Calculated properties

According to DFT-HSE06, PbBi2TiO6 [R3] (on the lattice of PbBi2ZrO6) has a lowest optical phonon at the zone centre (negative if imaginary) of 54.29 cm⁻¹.
At the DFT-PBEsol level, PtSb2Zr6 [P-62m] (biaxial ε_∥ = +1.2%, (11-20) plane) shows a density of states within about 0.2 eV of the Fermi level of 0.721 states/eV per atom, an energy relative to the unstrained cell of 3.944 meV/atom and a mean in-plane stress, positive in tension of 2.396 GPa.
According to DFT (LDA), PdV5 [Cmmm] (uniaxial [001] strain of -2.25%) has a density of states within about 0.2 eV of the Fermi level of 0.836 states/eV per atom, an energy relative to the unstrained cell of 4.649 meV/atom and a uniaxial stress, positive in tension of -5.389 GPa.
At the MS-B86bl level, CsYSSe [R3m] shows an electron effective mass of 0.59 electron masses.
At the r2SCAN+D3(BJ)-ATM level, AsNa2S4Sc [P2/m] shows a formation energy of -1.4 eV per atom.
According to DFT-PBEsol, C3N2V6 [C2/m] has a bulk modulus of 267 GPa.
According to r2SCAN+D3(BJ)-ATM, ordered In0.4Al0.6As0.8Sb0.2 [Cm] has a computed band gap of 1.3 eV.
At the DFT-PBEsol level, F3Li3MoO3 [R3] (pressurized to 3 GPa) shows a volume of 10 Å³ per atom.
According to DFT (LDA), Cs2RbI3 [P-3m1] has a formation energy of -2.0 eV per atom.
According to r2SCAN+D3(BJ), CuAu-ordered copper aluminum selenide (uniaxial [110] strain of -0.8%) has a volume of 21 Å³ per atom. Experiment gives unstrained CuAlSe2 (I-42d) a volume of 21.54 Å³/atom (diffraction).
According to DFT-PBEsol, HgZnS2 [P3m1] has a lowest optical phonon at the zone centre (negative if imaginary) of 21.42 cm⁻¹.
According to DFT-PBEsol, CNTa2V2 [Pm] has a phonon-limited resistivity at 300 K of 20 μΩ cm.